Simulation summary

When a neutral Ge vacancy (site 1 of 3) in Ge3Si5 [P3m1] (32-atom cell) is calculated with GGA-PBEsol, the mean outward shift of the defect site's first shell of neighbours is -0.172 Å and the largest shift of a host atom is 0.303 Å.
We ran HSEsol on an atomically thin sheet of trigonal platinum disulphide [P$\bar{3}$m1] (3 monolayers) and found that its calculated smallest direct gap is 1.734 eV.
When In substituting for Si in Ge3Si [P-6m2] (1 in 8) is calculated with PET-OMAD-S (machine-learned potential), the substitution energy is 0.7 eV.
We ran GGA-PBEsol on the (11$\bar{2}$0) facet of rhombohedral CoPt$_{2}$NiSi$_{2}$ (cobalt platinum nickel silicide) [R3m] (thickness t = 7.7 Å) and found that its density of states within about 0.2 eV of the Fermi level is 0.634 states/eV per atom, its spin polarisation near the Fermi level is -25.26 % and its largest spin moment on one atom is 0.893 μB.
When the (100) facet of tetragonal CoNi$_{2}$Si$_{6}$ (cobalt nickel silicide) [I4/mmm] (thickness t = 7.6 Å) is calculated with GGA-PBEsol (remark: doubtful: it includes the strain energy of another functional's geometry), the surface energy is 1.8 J/m2.
In the lab, bulk SrTaNO2 (perovskite, I4/mcm) shows an optical gap of 2.1 eV (powder, 298 K, diffuse reflectance onset). When the (010) surface of SrTaNO2 [Pmc21] (23.0 Å film) is calculated with GGA-PBE, the calculated smallest direct gap is 1.427 eV.
When the (010) surface of HfWO4 [Cmmm] (10.5 Å film) is calculated with GGA-PBE, the work function is 3.4 eV.
When rhombohedral GeS$_{2}$Sb$_{2}$Te$_{2}$ [R3m] is calculated with LDA, the electron effective mass is 0.18 m_e.
When a neutral Se antisite on the Mg site in orthorhombic MgS$_{2}$Se$_{2}$Zn$_{3}$ [Amm2] (32-atom cell, μ$_{i}$ = μ$_{i}$(pure element)) is calculated with PET-OMat-S (machine-learned potential), the formation energy is 4.3 eV.
In the lab, FeGaO3 (rhombohedral, R3c) shows a band gap of 2.26 eV (film, nanostructure, UV-vis absorption). We ran GGA-PBE on LiNbO3-type FeGaO$_{3}$ [R3c] (remark: not the ground state) and found that its calculated band gap is 0.2 eV.
We ran LDA on trigonal C$_{5}$Si$_{3}$Ta$_{2}$ [P3m1] and found that its density of states within about 0.4 eV of the Fermi level is 0.230 states/eV per atom.
When the (10$\bar{1}$0) facet of beta-tritin tetranitride (thickness t = 7.6 Å) is calculated with r²SCAN, the work function is 6.0 eV.
We ran RPBE on a Br atom occupying a S lattice site in a sheet of tungsten(IV) sulfide (site fraction 1/24) and found that its calculated widest gap near the Fermi level is 1.645 eV and its calculated gap between filled and empty levels is 0.000 eV.
When a Se atom occupying a S lattice site in a sheet of silicon(IV) sulfide (site fraction 1/24) is calculated with r2SCAN+D3(BJ), the ionization potential is 5.7 eV.
When CoPd3 (phase not stated) is measured, the saturation moment per atom is 0.85 μB (extrapolated to 0 K and infinite field, magnetic induction). We ran r2SCAN+rVV10 on L12 CoPd$_{3}$ and found that its magnetic moment is 0.8 μB/atom.
When the (111) surface of Ta3Cu [Pm-3m] (9.3 Å film) is calculated with r²SCAN, the density of states within about 0.2 eV of the Fermi level is 1.129 states/eV per atom.
We ran GGA-PBEsol on Al3InP4 [P-43m] and found that its transverse speed of sound in a polycrystal is 3.672 km/s and its elastic Debye temperature is 437.7 K.
Experiment gives bulk In2O3 (bixbyite, Ia-3) a band gap of 2.93 eV. When the (001) surface of In2O3 [C2/c] (10.6 Å film) is calculated with HSE06@PBE, the calculated smallest direct gap is 2.817 eV.
When the (100) facet of orthorhombic CsCuO (cesium copper oxide) [Cmcm] (thickness t = 8.9 Å) is calculated with GGA-PBEsol, the electron affinity is 1.7 eV.
When CdB4Sn [Pmmm] is calculated with r2SCAN+D3(BJ), the density of states within about 0.4 eV of the Fermi level is 0.242 states/eV per atom.
We ran GGA-PBEsol on the (11-20) surface of SnSi2 [P3m1] (8.2 Å film, hydrogen-capped) and found that its ionization potential is 4.6 eV.
In experiments on Ti (hcp, P63/mmc), the work function is 4.33 eV. We ran PW91 on the (110) facet of fcc titanium (thickness t = 8.6 Å) and found that its work function is 3.3 eV.
In experiments on Ni2MnGa (martensite), the saturation moment per atom is 1 μB (approximate, read from composition map). When Ni2MnGa [I4/mmm] is calculated with LDA, the magnetic moment is 1.0 μB/atom.
We ran HSE06@PBE on the (100) surface of CsKH2F4 [I422] (11.9 Å film) (remark: doubtful: the cells may differ in a second way, such as a distortion that only some of them made, so their differences needn't come from the stated change) and found that its ionization potential is 9.3 eV.